Calculated properties

According to rMS-RPBEl, SrMg2Y (space group Fm-3m) has an average DOS within approximately ±0.2 eV of the Fermi level of 0.951 states/eV per atom and a Fermi velocity averaged over the Fermi surface of 3.944 10⁵ m/s. According to r²SCAN, TiZrGe2Si2 (space group F222) has an average DOS within approximately ±0.2 eV of the Fermi level of 0.341 states/eV per atom, an intraband plasma frequency ωp (isotropic average) of 5.275 eV and a direction-averaged ρλ of 13.18 10⁻¹⁶ Ω m². At the HSE06 level, MgSn5 (space group P-6m2) shows an average DOS within approximately ±0.2 eV of the Fermi level of 0.445 states/eV per atom. According to MS-B86bl, InGa2 (space group Fd-3m) (at the lattice parameters of MgGa2) has an average DOS within approximately ±0.2 eV of the Fermi level of 0.393 states/eV per atom. According to PBEsol, NiAgBi4 (space group P4/mmm) has an average DOS within approximately ±0.2 eV of the Fermi level of 0.379 states/eV per atom. At the HISS level, SrAu4ZnIn (space group I-4m2) shows an average DOS within approximately ±0.2 eV of the Fermi level of 0.325 states/eV per atom. At the HSEsol level, InGa3NAs3 (space group Pm) shows an average DOS within approximately ±0.2 eV of the Fermi level of 0.016 states/eV per atom. At the HSE06 level, La3PS2 (space group Immm) shows an average DOS within approximately ±0.2 eV of the Fermi level of 0.340 states/eV per atom, a VRH shear modulus G of 48.17 GPa, a Hill-averaged Young's modulus of 121.0 GPa, a ν (Hill average) of 0.256, a vL (polycrystal) of 5.191 km/s and a shear sound speed (polycrystalline) of 2.971 km/s. At the MS-PBEl level, Ca2Cu2AsSb (space group P-6m2) shows an average DOS within approximately ±0.2 eV of the Fermi level of 0.178 states/eV per atom. According to PBEsol, IrPdZnGa (space group F-43m) has an average DOS within approximately ±0.2 eV of the Fermi level of 0.389 states/eV per atom, a Fermi velocity averaged over the Fermi surface of 6.128 10⁵ m/s, an intraband plasma frequency ωp (isotropic average) of 6.158 eV and a direction-averaged ρλ of 10.61 10⁻¹⁶ Ω m². At the TM level, TaGeAs (space group I4mm) shows an average DOS within approximately ±0.2 eV of the Fermi level of 0.412 states/eV per atom and a Fermi velocity averaged over the Fermi surface of 7.140 10⁵ m/s. At the mBEEF level, CuInAu2Sn2 (space group R3m) (on the lattice of AgInAu2Sn2) shows an average DOS within approximately ±0.2 eV of the Fermi level of 0.329 states/eV per atom. According to OFR2, Ti2Se (space group P6_3/mmc) ((0001) in-plane biaxial strain of -2.4%) has an average DOS within approximately ±0.2 eV of the Fermi level of 0.545 states/eV per atom, a strain-induced change in total energy of 14.10 meV/atom and an average in-plane stress (tensile positive) of -5.392 GPa. According to PBEsol, BaIrSiO6 (space group P312) has an average DOS within approximately ±0.2 eV of the Fermi level of 0.618 states/eV per atom, a DOS spin polarization near EF of 28.64 % and a largest atomic spin magnetic moment of 0.570 Bohr magnetons. According to HSE06, YNbGe (space group P4/nmm) has an average DOS within approximately ±0.2 eV of the Fermi level of 0.902 states/eV per atom. According to PBEsol, Sc2FeCuCo4C2 (space group I4/mmm) (at a pressure of 2 GPa) has an average DOS within approximately ±0.2 eV of the Fermi level of 0.589 states/eV per atom. At the vdW-DF level, RuCu (space group P4mm) shows an average DOS within approximately ±0.2 eV of the Fermi level of 1.079 states/eV per atom. According to PBEsol, Gd3ScO (space group Pm-3m) (at 4.5 GPa) (remark: not the ground state) has an average DOS within approximately ±0.2 eV of the Fermi level of 0.903 states/eV per atom, a DOS spin polarization near EF of -26.61 % and a largest atomic spin magnetic moment of 6.924 Bohr magnetons. At the HSEsol level, NiB2 (space group P63/mmc) shows an average DOS within approximately ±0.2 eV of the Fermi level of 0.294 states/eV per atom. At the LDA level, MoAs2 (space group C2/m) shows an average DOS within approximately ±0.2 eV of the Fermi level of 0.376 states/eV per atom. According to PBEsol, TaPd (space group P4/nmm) (-0.8% uniaxial strain along [100]) has an average DOS within approximately ±0.2 eV of the Fermi level of 0.548 states/eV per atom, a Fermi velocity averaged over the Fermi surface of 4.491 10⁵ m/s, a strain-induced change in total energy of 0.392 meV/atom and a σ_uniaxial (tensile > 0) of -0.850 GPa. At the rev-vdW-DF2 level, α-FeSi2 ((001) in-plane biaxial strain of -0.8%) shows an average DOS within approximately ±0.2 eV of the Fermi level of 0.400 states/eV per atom, a Fermi velocity averaged over the Fermi surface of 2.545 10⁵ m/s, a strain-induced change in total energy of 1.984 meV/atom and an average in-plane stress (tensile positive) of -3.087 GPa. According to PBEsol, ReFe2In (space group Fm-3m) has an average DOS within approximately ±0.2 eV of the Fermi level of 1.184 states/eV per atom, a Fermi velocity averaged over the Fermi surface of 2.022 10⁵ m/s, a DOS spin polarization near EF of 27.81 %, a VRH shear modulus G of 47.02 GPa, a Hill-averaged Young's modulus of 131.2 GPa and a second-order elastic constant C11 of 234.1 GPa. In experiments on Mn3Ge (Pm-3m), the ordered moment is 0.87 μB (powder, for Mn, saturation magnetisation per Mn). At the HSE06 level, L12 Mn3Ge (space group Pm-3m) shows an average DOS within approximately ±0.2 eV of the Fermi level of 0.578 states/eV per atom, a DOS spin polarization near EF of -54.18 % and a largest atomic spin magnetic moment of 4.330 Bohr magnetons. According to r²SCAN, RuIrNiAl3 (space group P4mm) has an average DOS within approximately ±0.2 eV of the Fermi level of 0.249 states/eV per atom, an intraband plasma frequency ωp (isotropic average) of 4.662 eV, a bare in-plane plasma frequency ωp,ab of 4.952 eV, an intraband plasma frequency ωp (E ∥ c) of 4.017 eV, a direction-averaged ρλ of 15.49 10⁻¹⁶ Ω m² and an in-plane ρλ product of 12.77 10⁻¹⁶ Ω m². According to rMGGAC, NbNi2 (space group Cmcm) ((001) in-plane biaxial strain of -0.8%) (remark: doubtful: the run may have ended in a false, metastable or unconverged electronic or spin state) has an average DOS within approximately ±0.2 eV of the Fermi level of 0.571 states/eV per atom. At the TASK level, YAu4Sn (space group P6/mmm) shows an average DOS within approximately ±0.2 eV of the Fermi level of 0.381 states/eV per atom. At the rMS-RPBEl level, La2PtZn (space group Amm2) shows an average DOS within approximately ±0.2 eV of the Fermi level of 0.914 states/eV per atom and a Fermi velocity averaged over the Fermi surface of 2.772 10⁵ m/s. At the OFR2 level, BaAgN2 (space group P4/mmm) (on the lattice of BaAgO2) shows an average DOS within approximately ±0.2 eV of the Fermi level of 1.188 states/eV per atom and a Fermi velocity averaged over the Fermi surface of 3.083 10⁵ m/s. At the HSE06 level, YbHgSn (space group P6_3mc) ((0001) in-plane biaxial strain of -1%) (remark: doubtful) shows an average DOS within approximately ±0.2 eV of the Fermi level of 0.109 states/eV per atom. According to r²SCAN, ScHfRuCu (space group F-43m) has an average DOS within approximately ±0.2 eV of the Fermi level of 0.526 states/eV per atom, a Fermi velocity averaged over the Fermi surface of 4.982 10⁵ m/s, an intraband plasma frequency ωp (isotropic average) of 4.670 eV and a direction-averaged ρλ of 12.38 10⁻¹⁶ Ω m². At the r²SCAN level, Mg2EuAs2 (space group P-3m1) (-1% biaxial strain in the (0001) plane) shows an average DOS within approximately ±0.2 eV of the Fermi level of 0.756 states/eV per atom, a DOS spin polarization near EF of 99.91 %, a largest atomic spin magnetic moment of 6.909 Bohr magnetons, a strain-induced change in total energy of 1.976 meV/atom and an average in-plane stress (tensile positive) of -1.313 GPa.